With PBE0@PBE, we obtain for the (001) face of cubic C (Ia-3) (6.7 Å film, hydrogen-capped) an electron affinity of 0.47 eV.
Calculations on the (111) face of vacancy-ordered double perovskite Cs2PtI6 (19.5 Å film) with DFT (PBEsol) yield an electron affinity of 4.86 eV.
Calculations on the (11-20) face of rhombohedral Pb2SSe (R-3m) (4.2 Å film) with DFT (PBEsol) yield an electron affinity of 3.21 eV.
As measured, SnO (P4/nmm) has an electron affinity of 3.8 eV (printed film about 4 nm thick, UPS). Calculations on a two-dimensional structure of romarchite (SnO) (4 layers) with r²SCAN+rVV10 yield an electron affinity of 3.97 eV.
When SiO2 (amorphous) is measured, the electron affinity is 0.9 eV (300 K, approximate). Calculations on the (110) face of orthorhombic tridymite (SiO2) (C222_1) (4.4 Å film) with DFT (PBEsol) yield an electron affinity of 2.81 eV.
With DFT (PBEsol), we obtain for the (11-20) surface of wurtzite AlP (P63mc) (9.7 Å film) an electron affinity of 4.02 eV.
With DFT (PBE), we obtain for the (0001) face of phenacite-type Ge3N4 (4.7 Å film) an electron affinity of 5.77 eV.
With r²SCAN+rVV10, we obtain for a two-dimensional structure of Janus SnSSe (1 layer) (remark: doubtful) an electron affinity of 5.11 eV.
Calculations on the (001) face of monoclinic SnSiGe2 (C2/m) (7.1 Å film, hydrogen-capped) with DFT (PBE) yield an electron affinity of 3.75 eV.
With hybrid DFT (HSE06), we obtain for the (010) surface of Sb4SeTe5 (C2/m) (8.5 Å film) an electron affinity of 4.00 eV.
With PBE+D3(BJ), we obtain for the (11-20) face of rhombohedral Ga2Al2C3 (R-3m) (5.0 Å film) an electron affinity of 4.43 eV.
With PBE+D3(BJ), we obtain for the (010) surface of LiCa4GaAs4 (Cm) (6.4 Å film) an electron affinity of 3.20 eV.
With r²SCAN+D3(BJ), we obtain for a two-dimensional structure of rhombohedral GaS (R3m) (2 layers) an electron affinity of 3.83 eV.
Calculations on the (11-20) face of rhombohedral Ga3AlAs4 (R3m) (6.0 Å film) with DFT (r2SCAN) yield an electron affinity of 4.87 eV.
With DFT (LDA), we obtain for a slab cut parallel to the (110) plane of PbS (about 8 Å thick, with Zn for the outermost Pb) an electron affinity of 5.43 eV.
Calculations on the (100) surface of AgCuS (Cmcm) (7.8 Å film) with DFT (PBEsol) yield an electron affinity of 4.11 eV.
Calculations on neutral V_S (next to 3 Hf) in a sheet of Hf2ZrS6 (27-atom cell) with HSEsol yield an electron affinity of 4.82 eV.
Calculations on the (100) face of orthorhombic In2AlAs2Sb (Imm2) (6.5 Å film) with DFT (r2SCAN) yield an electron affinity of 4.56 eV.
Calculations on the (010) surface of MgZn2S3 (Cc) (17.2 Å film) with DFT (LDA) yield an electron affinity of 3.65 eV.
Calculations on the (11-20) face of α-LiAlO2 (4.2 Å film) with DFT (PBE) yield an electron affinity of 2.75 eV.
With DFT (r2SCAN), we obtain for a (0001) film of Si3N4 (about 7 Å thick) an electron affinity of 3.64 eV.
Calculations on the (001) face of monoclinic GeSi2 (C2/m) (3.8 Å film, hydrogen-capped) with vdW-DF-cx yield an electron affinity of 3.02 eV.
With PBE+D3(BJ), we obtain for a two-dimensional structure of orthorhombic GaSBr (Pmmn) (1 layer) an electron affinity of 4.90 eV.
With DFT (PBEsol), we obtain for the (010) surface of In2AlP3 (Cc) (10.5 Å film) an electron affinity of 3.87 eV.
Experiment gives GeTe (R3m) an electron affinity of 4.2 eV (2e+20 carriers per cm³, from Al-Al2O3-GeTe junction, tunnelling). With DFT (PBEsol), we obtain for the (100) face of β-GeTe (12.0 Å film) an electron affinity of 3.79 eV.
With DFT (LDA), we obtain for the (100) surface of CsAg3S2 (C2/m) (7.3 Å film) an electron affinity of 3.33 eV.
With DFT (PBEsol), we obtain for the (11-20) face of trigonal Mg3HgSTe3 (P3m1) (6.7 Å film) an electron affinity of 3.61 eV.
Calculations on the (100) surface of LaSH (P4/nmm) (12.2 Å film) with HSE06@PBE yield an electron affinity of 2.56 eV.
Calculations on neutral V_S (3-fold site) in a sheet of Sb4S3Te3 (20-atom cell) with PBE+D3(BJ) yield an electron affinity of 4.50 eV.
Calculations on the (001) face of orthorhombic CdBiS2Cl (Pnma) (18.8 Å film) with HSE06@PBE yield an electron affinity of 3.75 eV.
Experimentally, GaN (P63mc) has an electron affinity of 4.1 eV. With DFT (PBEsol), we obtain for the (11-20) face of GaN (14.3 Å film) an electron affinity of 4.12 eV.
Experimentally, WS2 (R3m) has an electron affinity of 3.62 eV (film, 1 layer, inverse photoemission with UPS). With DFT (LDA), we obtain for a two-dimensional structure of hexagonal WS2 (P6_3/mmc) (1 layer) an electron affinity of 3.95 eV.